Computed values

We ran B3PW91 on GaBiAl2O6 (space group R3) (1 + 1 superlattice) and found that its computed energy band gap is 4.18 eV.
We ran PBEsol on A15 Nb3Ge (space group Pm-3n) and found that its cell volume per atom is 16.6 A^3/atom. Measurements on Nb3Ge (Pm-3n) find a volume of 17.25 Å³/atom (diffraction).
When Nb5V5Pd2 (space group Pmmm) (1 + 1 superlattice) is calculated with r²SCAN (remark: doubtful: two programs disagree under PBEsol), the n(589 nm) is 2.923 and the extinction coefficient at 589 nm is 4.083.
We ran r²SCAN on purple plague (AuAl2) (space group Fm-3m) and found that its cell volume per atom is 18.1 A^3/atom. In experiments on AuAl2 (Fm-3m), the volume is 18.00 Å³/atom (diffraction).
When SrSnN2 (space group I-42d) is calculated with GLLB-SC, the effective mass of electrons is 0.29 m0.
We ran r2SCAN-L on cubic barium lead oxide (space group Pm-3m) and found that its density of states within about 0.4 eV of the Fermi energy is 0.499 states/eV per atom.
We ran PET-OMAD-S (machine-learned potential) on HgBiAs (space group R3m) and found that its isotropic shear modulus μ (Hill approximation) is 9.75 GPa, its E_Hill is 25.86 GPa, its elastic constant C11 is 41.77 GPa, its elastic constant C12 is 23.78 GPa, its elastic constant C13 is 16.50 GPa and its elastic constant C33 is 31.31 GPa.
When Sc3Hf (space group P21/m) is calculated with PET-OMAD-S (machine-learned potential), the formation energy from the elements is 0.00 eV atom⁻¹.
We ran PBEsol on Zn2SnPbPBi2Sb (space group P1) (1 + 1 superlattice) and found that its formation energy from the elements is 0.08 eV atom⁻¹.
We ran LDA on YbPtPb2 (space group P4/mmm) and found that its reflectance (589 nm) is 70.02 %, its n(589 nm) is 2.035, its extinction coefficient at 589 nm is 4.235, its n(193 nm) is 1.292 and its extinction coefficient at 193 nm is 1.933.
When SnAu (space group P6/mmm) (3 + 3 superlattice) is calculated with PET-OMat-S (machine-learned potential), the cell volume per atom is 23.7 A^3/atom. Experiment gives SnAu (P63/mmc) a volume of 22.35 Å³/atom (diffraction).
When Nb3Zn (space group Pm-3n) is calculated with r²SCAN, the density is 8.383 g/cm3, the mean nearest-neighbour distance is 2.649 Å, the unit cell dimension a is 5.146 Å and the Nb–neighbour distance averaged over the 14 closest atoms is 2.990 Å.